Calculated properties

Crystal  Symmetry  Case  measured  Functional  Volume per atom [A^3/atom]
Sn5Ge4Si  Imm2  -  -  PBEsol  28.2
CGe3Si  Imm2  -  -  r²SCAN  17.6
rhombohedral Bi  R-3m  +3% uniaxial strain along [1-100]  unstrained Bi (R-3m): volume 34.99 Å³/atom (4 K, diffraction)  r²SCAN  36.8
AgZn2AlO4 (silver zinc aluminum oxide)  I-42m  -  -  PBEsol  12.1
bct Si  I4/mmm  -  Si (Fd-3m): volume 20.02 Å³/atom (298 K, diffraction)  Tersoff (force field)  21.3
GeMg3O  Pm-3m  -  -  WC  15.0
Mg3Sc4Ti intermetallic  P4/mmm  -  -  r²SCAN  22.7
GeRu4Si3Sr2  Amm2  at 10 GPa  -  PBEsol  16.5
rocksalt PbTe  -  +1.5% uniaxial strain along [110]  unstrained PbTe (Fm-3m): volume 33.90 Å³/atom (diffraction)  PBEsol  33.6
Cu2O2ScTe2Y  P4mm  -  -  SevenNet-0+D3(BJ) (machine-learned potential)  17.3
AlB2P3  P3m1  at 7.5 GPa  -  PBEsol  13.4
Ba2CuAgGe6 (barium copper silver germanide)  Amm2  -  -  LDA  20.9
Ag2CuAl intermetallic  Imm2  -  -  PBEsol  14.8
LaCo2B2  I4/mmm  at 3 GPa  -  r2SCAN+SOC  12.9
MgIn2ZrN4 (magnesium indium zirconium nitride)  I-42m  -  -  r2SCAN+D3(BJ)-ATM  14.8
ScInS2  R3m  -1.2% biaxial strain in the (0001) plane  -  SG4  21.0
CaAuP (calcium gold phosphide)  P63/mmc  -  volume 20.47 Å³/atom (diffraction)  PET-OMAD-S (machine-learned potential)  20.2
AgIr2Sn2 intermetallic  P-3m1  -  -  vdW-DF-cx  18.8
Mg2LaAgF8 (magnesium lanthanum silver fluoride)  I4/mmm  -  -  r²SCAN  12.7
Cd2Cl2F4LiTl  I4mm  at 1 GPa  -  PBEsol  19.6
LiInS2 (lithium indium sulfide)  Pmn21  -  LiInS2 (Pna21): volume 22.43 Å³/atom (diffraction)  PET-OMAD-S (machine-learned potential)  22.5
AlInLi2S2Se2  C2  -  -  PBEsol  22.3
As2O5Zr  Cmc21  -  -  SevenNet-0 (machine-learned potential)  15.9
Pt2Si2S3O3  Cm  -  -  SCAN+rVV10  16.4